Computed values

Calculations on tetragonal dysprosium protactinium oxide (DyPaO4) (No. 141) with DFT (r2SCAN) yield an atomic volume of 12.8 Å^3/atom.
With DFT (r2SCAN), we obtain for pyrite-type PdSe2 an atomic volume of 20.2 Å^3/atom. Experimentally, PdSe2 (Pbca) has a volume of 21.20 Å³/atom (diffraction).
With DFT (r2SCAN), we obtain for monoclinic lithium silver protactinium selenide (Li12AgPa3Se16) (No. 5) an atomic volume of 21.6 Å^3/atom.
With DFT (r2SCAN), we obtain for monoclinic Mg15TaSi16O48 (No. 8) an atomic volume of 8.5 Å^3/atom.